DFT results

| formula | symmetry | system | functional | remark | calculated E_gap [eV] | expt. |
|---|---|---|---|---|---|---|
| Cu₂AgAl₃O₆ | C2/m | - | r2SCAN0 | - | 4.26 | - |
| LiAgAl₂Se₄ | I4̄2m | [110]–[001] shear strain: +5.4% | DD-RSH-CAM | - | 3.08 | - |
| NaTlSe2 | R3m | on the lattice of NaInSe2 | HSE | - | 0.83 | - |
| ordered Ta₀.₇₅Nb₀.₂₅N | P6̄m2 | - | HSE | - | 0.00 | - |
| ScGaAlN₃ | I4mm | 4 GPa | r²SCAN | - | 1.21 | - |
| TaSn₃S₅Te₃ | Pm | - | HSE | - | 0.00 | - |
| MgSbO₃ | R3̄ | - | HSE | - | 2.97 | - |
| Nb₂RuAl₃ | R3̄m | - | r²SCAN | - | 0.00 | - |
| Ag₂GaAlSe₄ | I4̄ | - | HSE | - | 1.85 | - |
| Ti₂ZrS₄Se₂ | P3m1 | - | HSE06+D3(BJ) | - | 0.35 | - |
| KBa₂TaO₅ | Immm | - | LDA | - | 3.16 | - |
| Ca2Cu4Te3Se | Cm | - | GGA-PBEsol | - | 0.58 | - |
| Ba3Y4O9 | R3 | - | r²SCAN | doubtful | 3.88 | band gap 5.59 eV (powder, diffuse reflectance) |
| TiIrPtNi | Pmmm | - | r2SCAN+rVV10 | - | 0.00 | - |
| BeZn₃SeTeS₂ | Pmm2 | - | HSE | - | 2.04 | - |
| FrAu₂CuS₂ | C2/m | - | HISS | - | 2.41 | - |